K2SiAsP (space group Ima2), -0.8% uniaxial strain along [001]; r²SCAN50; computed smallest direct gap 4.560 eV
Cu2Bi2TiO4SeS (space group Cmcm); DFT (PBEsol); computed smallest direct gap 0.432 eV
Ca4Ti3O10 (space group I4/mmm), under 10 GPa; SCAN; computed smallest direct gap 2.832 eV
chalcopyrite CdSiAs2; DFT-LDA; computed smallest direct gap 0.431 eV; vs experimental value: band gap 1.6 eV
CI2Se4 (space group Pna21); DD-r²SCANH; computed smallest direct gap 2.574 eV
C14H16Cl2N2O6 (space group P-1), biaxially strained by +1.2% in the (100) plane; HSE06+D3(BJ); computed smallest direct gap 2.475 eV
BaZnO2 (space group P3121); DSH; computed smallest direct gap 5.163 eV
Y4C3 (space group I-43d), at 1.5 GPa; DFT (PBEsol); computed smallest direct gap 0.274 eV
MgCd5Te6 (space group P3m1), in the MgZn5Te6 lattice; hybrid DFT (HSE06); computed smallest direct gap 2.306 eV
Os2As2TeSe (space group P-1); hybrid DFT (HSE06); computed smallest direct gap 1.940 eV
Li2ZnBr2I2 (space group P1), +2% uniaxial strain along [010], other dimensions held; r²SCANh; computed smallest direct gap 4.609 eV
Hg2Be3S4Se (space group I-4m2); hybrid DFT (HSE06); computed smallest direct gap 2.404 eV
In2Al2PSb3 (space group P-4m2); r²SCANh; computed smallest direct gap 1.266 eV
MgZnGa4O8 (space group Amm2); DFT (PBEsol); computed smallest direct gap 2.388 eV; vs experimental value: Zn0.5Mg0.5Ga2O4 (alloy, spinel, Fd-3m): optical gap 4.75 eV (single crystal, pseudo-direct, optical absorption)
AgZn2InSe4 (space group Pm), in the AgZn2GaSe4 lattice; hybrid DFT (HSE06); computed smallest direct gap 0.677 eV
Sn3GeSe8 (space group P-3m1); HSE06+D3(BJ); computed smallest direct gap 1.107 eV
In2Si2O7 (space group P21/m), ε_[100] = +1.5%, uniaxial; r²SCAN+D4; computed smallest direct gap 3.233 eV
wurtzite CdS (space group P63mc), +3% shear deformation between [0001] and [11-20]; DFT (r2SCAN); computed smallest direct gap 1.582 eV; vs experimental value: unstrained CdS (P63mc): band gap 2.42 eV
BaMoS4 (space group I41/a), biaxially strained by +2.4% in the (001) plane; HSE03; computed smallest direct gap 1.800 eV
In3VO4 (space group Imm2); hybrid DFT (HSE06); computed smallest direct gap 1.664 eV
AgAuZnSiS4 (space group I-4); optB88-vdW; computed smallest direct gap 1.011 eV
Pb2ZrTiO6 (space group P4/mmm); evGW0@r²SCAN; computed smallest direct gap 2.908 eV
CuCd2GaS4 (space group Pmn21), in the CuCd2GaSe4 lattice; M11; computed smallest direct gap 6.482 eV; median energy of the optical transitions 11.88 eV
AgSnGaF6 (space group P3), on the lattice of InSnGaF6; hybrid DFT (HSE06); computed smallest direct gap 4.979 eV
SrBi2TiO6 (space group R3); hybrid DFT (HSE06); computed smallest direct gap 4.076 eV
Cs2TaOBr5 (space group I4mm), in the Cs2TaOCl5 lattice; DFT (r2SCAN); computed smallest direct gap 2.170 eV
NOCl (space group Pnma); HSE06+D3; computed smallest direct gap 2.925 eV
SnMgSe2 (space group Pmc21), on the lattice of PbMgSe2; DFT-LDA; computed smallest direct gap 1.583 eV
orthorhombic-I ZrO2 (space group Pbca); TPSSh; computed smallest direct gap 4.941 eV; vs experimental value: ZrO2 (monoclinic, P21/c): smallest direct gap 5.3 eV (electron energy loss spectroscopy)
MoSeTe (space group Cm), -1.5% biaxial strain in the (100) plane; HSE06@PBE; computed smallest direct gap 1.264 eV
HgTa2O6 (space group P42/mnm); hybrid DFT (HSE06); computed smallest direct gap 3.961 eV
Al5GaSb5As (space group P1); rev-vdW-DF2; computed smallest direct gap 0.957 eV